With r2SCAN meta-GGA, we obtain for Sc5AsSe4 (Immm) a relative spread of the superconducting gap over the Fermi surface (r2SCAN, with any SOC correction) of 64 %, a clean-limit London penetration depth (r2SCAN, with any spin-orbit correction) of 48 nm, a ξ0 (clean limit, r2SCAN + any SOC correction) of 168 nm, a λ⟨ω²⟩ (r2SCAN, with any SOC correction) of 192 meV², an ω_log (r2SCAN, with any SOC correction) of 15.4 meV and a depairing critical current density in the clean limit of 25.6 MA/cm².

Calculations on rock-salt HfC (Fm-3m) with Ziman's formula (on r2SCAN's electron-phonon coupling, with PBEsol's spin-orbit correction) yield a temperature coefficient of the phonon-limited resistivity at 300 K (r2SCAN, with any spin-orbit correction) of 0.508 % per K.

When ZnSe (zinc blende, F-43m) is measured, the highest zone-centre phonon is 205 cm⁻¹ (powder, 300 K, Raman scattering). Calculations on hexagonal zinc selenide (P6222) with HSE06+D3 yield a HSE06 maximum zone-center phonon frequency without the non-analytical term correction of 249 cm⁻¹, an absolute Raman efficiency of the dominant line above 50 cm⁻¹ at the HSE06 level of 363.9 10⁻⁹ per cm and steradian, an area of the dominant Raman line normalised to that of the whole spectrum, from the HSE06 hybrid functional of 44 % and a total Raman scattering efficiency above 50 cm⁻¹ (HSE06, LO modes excluded) of 832.0 10⁻⁹ per cm and steradian.

With r2SCAN with the gap of HSE06, with independent particles, we obtain for perovskite calcium stannate a film k at 193 nm of 0.36 and a n_film(193 nm) of 2.18.

Calculations on the (010) surface of Na3Zn2SbO6 (C2/m) with r2SCAN meta-GGA yield a specific surface energy of 0.91 J/m2.

Calculations on paraelectric lead bismuth niobate with r2SCAN, without spin-orbit coupling, over all directions yield a CBM effective mass of 0.48 m0.

Calculations on Li2SrZn2Si2 (R-3m) with r2SCAN meta-GGA yield a ΔHf of -0.29 eV/atom.

In experiments on CaNiIn4 (Cmcm), the volume is 22.13 Å³/atom (diffraction). With r2SCAN+rVV10, we obtain for orthorhombic CaNiIn4 (Cmcm) a cell volume per atom of 22.0 Å^3/atom.

Calculations on trigonal SrMg2Bi2 (P-3m1) with r2SCAN meta-GGA yield a cell volume per atom of 32.1 Å^3/atom.

With phonons alone in r2SCAN, at 300 K, we obtain for Na4Cd3In (P-4m2) a r2SCAN electron mean free path at 300 K, including any spin-orbit correction of 8.8 nm and an electron-phonon resistivity ρe-ph at T = 300 K of 20.41 μΩ-cm.

Calculations on the (211) surface of MgGa2Te4 (I-4) with r2SCAN+rVV10 yield a specific surface energy of 0.52 J/m2.

Calculations on orthorhombic Ca3Al (Pnma) with r2SCAN meta-GGA yield a bulk modulus B0 of 25 GPa.

Experimentally, TaGe2 (P6222) has a volume of 15.79 Å³/atom (diffraction). With RPBE, we obtain for TaGe2 (P6222) (compare: mixture) a V_RPBE of 16.71 Å^3/atom and an E_form (GGA-RPBE) of -0.181 eV/atom.

Calculations on A15 V3As (Pm-3n) with r2SCAN meta-GGA yield a 300 K resistivity of 8-nm-wide square nanowires from r2SCAN, corrected for spin-orbit interaction where applicable of 99.9 μΩ-cm, a r2SCAN Drude scattering time τ of electrons at 300 K, including any SOC correction of 12.6 fs, a phonon-limited resistivity at 77 K from the Ziman formula (r2SCAN, including any spin-orbit correction) of 5.45 μΩ-cm, a plasma frequency (r2SCAN, with any SOC correction) of 2.27 eV, a temperature coefficient of the phonon-limited resistivity at 300 K (r2SCAN, with any spin-orbit correction) of 0.409 % per K and a ρ_max/ρ_min over directions (r2SCAN, SOC-corrected where applicable) of 1.00.

Calculations on cubic ordered AlSb0.125As0.875 (F-43m) with r2SCAN meta-GGA yield a bulk modulus B0 of 72 GPa.

With G0W0@r2SCAN, we obtain for monoclinic LiCa3Ga3 (C2/m) a G0W0 electron lifetime at 2 eV of 4.5 fs, an electron λ_inel (2 eV, G₀W₀) of 1.2 nm, an electron λ_inel (5 eV, G₀W₀) of 0.3 nm, a G0W0 hole lifetime at 2 eV of 1.6 fs and a G0W0 hole inelastic mean free path at 2 eV of 0.6 nm.